Within WC, HfZr3C2N2 (C2) is found to have a calculated energy band gap of 0.00 eV. In the lab, W0.5Mo0.5SSe (alloy, P63/mmc) shows an optical gap of 1.74 eV (nanostructure, UV-Vis absorbance). Within r2SCAN+D3(BJ), the point defect P_S (next to 1 Mo and 2 W) in ordered W₀.₅Mo₀.₅SSe (#8) (1 in 12) is found to have a calculated largest eigenvalue gap in the neighborhood of the Fermi level of 0.755 eV and a calculated HOMO-LUMO energy gap ΔE_HL of 0.000 eV. Within DFT (LDA), the (010) surface of PdNiGe₂ (#26) (5.9 Å film) is found to have a specific surface energy of 1.83 J/m2. Within MACE-MPA-0 (machine-learned potential), the (101̄0) surface of wurtzite mercury telluride (8.0 Å film) is found to have a specific surface energy of 0.09 J/m2. Experimentally, undoped KTa0.5Nb0.5O3 (alloy) has a band gap of 3.6 eV. Within DFT-PBE, the point defect Hf_Nb in ordered KTa₀.₅Nb₀.₅O₃ (#6) (1 in 4) is found to have a calculated largest eigenvalue gap in the neighborhood of the Fermi level of 2.090 eV and a calculated HOMO-LUMO energy gap ΔE_HL of 0.000 eV. Within DFT-PBEsol, the (101̄0) surface of AuCuSn₂ (#164) (3.7 Å film) is found to have a mean NN distance of 2.615 Å, a slab thickness between the outermost nuclei of 1.887 Å and a minimum distance between any two atoms of 2.614 Å. Within DFT (LDA), the (100) surface of BiYO₂Te (#107) (5.8 Å film) is found to have a mean NN distance of 2.373 Å, a slab thickness between the outermost nuclei of 5.076 Å and a minimum distance between any two atoms of 2.078 Å. Within DFT-PBE, the (111) surface of L12 Ni3Fe (Pm-3m) (8.2 Å film) is found to have a mean NN distance of 2.454 Å, a slab thickness between the outermost nuclei of 6.078 Å and a minimum distance between any two atoms of 2.433 Å. A two-dimensional crystal of SnSSe (#8) (2 layers) was studied in HSE06@PBE (remark: doubtful), where its electron affinity χ equals 5.01 eV. In experiments on Na (P63/mmc), the volume is 37.81 Å³/atom (5 K, diffraction). hcp sodium was studied in r2SCAN+D3(BJ), where its atomic volume equals 36.3 A^3/atom. ordered Hf₀.₅Ti₀.₅S₂ (#18) was studied in WC (remark: doubtful: the gap is so narrow that the bands may be inverted), where its m_e* equals 0.73 m_e. Within GFN1-xTB (tight binding), ordered Mg₀.₅Zn₀.₅Ga₂O₄ (#216) is found to have an aggregate shear-wave velocity V_S of 2.695 km/s and a Debye temperature from elastic constants of 400.4 K.